Simulation summary

formula  symmetry  method  remark  energy of formation [eV per atom]  observed
PbGeZr₂O₆  P4/mmm  SevenNet-l3i5 (machine-learned potential)  -  -2.16  -
LiAsBr₄  C2/m  MACE-MPA-0+D3(BJ) (machine-learned potential)  -  -1.08  -
ordered Hf₀.₅Zr₀.₅O₂  Cmmm  DFT (PBE)  -  -3.48  -
HfWC2  P4/mmm  DFT (PBE)  -  -0.42  -
GeSiC2  P-6m2  rSCAN  doubtful: it includes the strain energy of another functional's geometry  0.54  -
YInGaP₃  C2/m  DFT (PBE)  -  -0.45  -
VZrC₂  P4/nmm  DFT (PBE)  doubtful: it includes the strain energy of another functional's geometry  -0.54  -
Ba2SnTiO6  P4/mmm  MS2  doubtful: it includes the strain energy of another functional's geometry  -2.87  -
LiTaO₃ (lithium tantalate)  Cmcm  r2SCAN meta-GGA  -  -2.77  LiTaO3 (rhombohedral, R3c): formation enthalpy = -1416 kJ/mol (powder, 298 K, oxide melt solution calorimetry with thermochemical cycle)
ordered Na₀.₅Li₀.₅SbF₆  R3̄m  SevenNet-0 (machine-learned potential)  -  -2.50  -
Hf₂Pd  I4/mmm  r2SCAN meta-GGA  -  -0.52  -
AgCuSn  P3m1  r2SCAN+rVV10  doubtful: it includes the strain energy of another functional's geometry  0.23  -
ordered Ge₀.₂₅Si₀.₇₅O₂  Pmm2  r2SCAN meta-GGA  doubtful: it includes the strain energy of another functional's geometry  -2.63  -
Cd₃Se₂Te  P6₃mc  DFT (PBEsol)  -  -0.49  -
Cu₂MgSi₂O₆  R3̄  DFT (PBE)  -  -1.78  -
Cd3MgZn2O6  P31m  r2SCAN meta-GGA  -  -1.56  -
TiTaNi₂Si₄  P2/m  DFT (PBEsol)  doubtful: it includes the strain energy of another functional's geometry  -0.49  -
Mn2CoCuSb2  P-4m2  DFT (PBEsol)  -  0.00  -
ordered Cd₀.₅Zn₀.₅Se  P4̄m2  r2SCAN+D3(BJ)  doubtful: it includes the strain energy of another functional's geometry  -0.75  -
Pb₂BiTaO₆  Pmm2  vdW-DF-cx  -  -1.83  -
ordered Sn₀.₂Si₀.₈C  R3m  PBE+D3(BJ)  doubtful: it includes the strain energy of another functional's geometry  0.05  -
Gd₂Ni₁₂As₄P₃  P6̄  PBE+U  -  -0.62  -
ordered Sc₀.₅Ga₀.₅N  P3̄m1  RPBE  doubtful: it includes the strain energy of another functional's geometry  -0.97  -
ordered Zr₀.₂₅Ti₀.₇₅Si₀.₇₅Ge₀.₂₅  Pm  r2SCAN+SOC  doubtful: it includes the strain energy of another functional's geometry  -0.77  -
MgSc  R3̄m  WC  doubtful: it includes the strain energy of another functional's geometry  0.03  -
KBiZr₂O₆  C2/m  r2SCAN meta-GGA  -  -2.68  -
rhombohedral boron carbide  -  revPBE  -  -0.05  formation enthalpy = -17.1 kcal/mol, or -0.148 eV/atom (298 K)
TaW₂Mo₃C₆  P3m1  RPBE  doubtful: it includes the strain energy of another functional's geometry  -0.19  -
LiSb2  Pa-3  revTPSS  -  0.05  -
MgHfO₃ (magnesium hafnate)  I4/mcm  r2SCAN meta-GGA  doubtful: it includes the strain energy of another functional's geometry  -3.17  -
Ti₂IrPtSi₄  Pm  DFT (PBEsol)  -  -0.59  -
K3BiNb2O9  P4mm  DFT-LDA  doubtful: it includes the strain energy of another functional's geometry  -2.38  -